CdSn3Zn2O6 [P4mm] by PBE+D3(BJ) -> volume 15.6 Å³/atom
face-centered cubic Co, NM calculation by DFT-LDA -> volume 9.6 Å³/atom [measured: Co (Fm-3m): volume = 11.13 Å³/atom (diffraction)]
La1 Nb1 O6 Sr2 [P4/mmm] by MACE-MPA-0 (machine-learned potential) -> volume 16.5 Å³/atom
B11 TiCu, at 4 GPa by EAM (force field) -> volume 14.3 Å³/atom [measured: TiCu (P4/nmm) at ambient pressure: volume = 14.22 Å³/atom (diffraction)]
4Hc-TaSe<sub>2</sub> by r²SCAN+D3(BJ) -> volume 22.1 Å³/atom [measured: volume = 21.75 Å³/atom (diffraction)]
Ag1 Nb3 [P2/m] by DFT (PBEsol) -> volume 17.2 Å³/atom
Mo1 Ta2 Zr1 [P2/m], at 10 GPa by DFT-LDA -> volume 16.7 Å³/atom
Co8 Nb2 Ta1 Ti1 [P3m1] by SevenNet-0 (machine-learned potential) -> volume 12.7 Å³/atom
Br3 Cl3 Cs2 Te1 [R3m] by DFT (PBE) -> volume 36.9 Å³/atom
Ga2TeSe [Fmmm], -1% biaxial strain in the (001) plane by DFT (PBE) -> volume 26.2 Å³/atom
Hf2 Pt1 Si4 V1 [Pm], under uniaxial strain of +2% in the [100] direction by r2SCAN meta-GGA -> volume 16.0 Å³/atom
C2 Ge2 Si3 Zr1 [Cmm2], at 5 GPa by GFN1-xTB (tight binding) -> volume 16.2 Å³/atom
Mo1 Sn2 [P6<sub>2</sub>22] by r2SCAN meta-GGA -> volume 19.5 Å³/atom
Mg1 Pb1 Se1 Te1 [R3m] by DFT-LDA -> volume 31.6 Å³/atom
Fe5 Mn3 [Cmm2] by DFT (PBEsol) -> volume 10.8 Å³/atom
Al4 S2 Se1 Te1 [P3m1] by PET-OMat-S+D3(BJ) (machine-learned potential) -> volume 24.2 Å³/atom